DFT results

Task: estimate the HSE06 result for Ag2TiSc [Pmma, #51] (lattice fixed to that of ScTiPt2).
Answer: calculated energy gap 0.00 eV

Q: What does r²SCAN give for RhGeO4 [Cmmm, #65] (remark: without LO-TO splitting)?
A: The highest optical phonon frequency at Γ is 818 cm^-1.

Q: What does PBEsol give for rock-salt BaO [Fm-3m] (remark: doubtful: two programs disagree under PBEsol; without LO-TO splitting)?
A: The highest optical phonon frequency at Γ is 96 cm^-1.
In the lab, it shows a highest zone-centre phonon of 146 cm⁻¹ (infrared TO mode).

Task: estimate the PBEsol result for Ba3SSe2 [Immm, #71] (remark: doubtful).
Answer: CBM effective mass 0.40 m₀

Task: estimate the PBEsol result for Ni2B [I4/mcm, #140] (uniaxial strain ∥ [001]: +2.4%).
Answer: average volume per atom 8.6 Å3/atom
Experiment gives unstrained Ni2B (I4/mcm) a volume of 8.82 Å³/atom (diffraction).

Q: What does PET-MAD-S 1.6 (machine-learned potential) give for phi-In2Ag (under biaxial strain of -1% in the (001) plane)?
A: The average volume per atom is 22.3 Å3/atom.
Experimentally, unstrained In2Ag (I4/mcm) has a volume of 22.17 Å³/atom (diffraction).

Q: What does PBEsol give for In3HgCd2Sb3S3 [Cm, #8]?
A: The bulk modulus B is 46 GPa.

Task: estimate the HISS result for InAlGa4As2Sb4 [C2, #5].
Answer: calculated energy gap 0.97 eV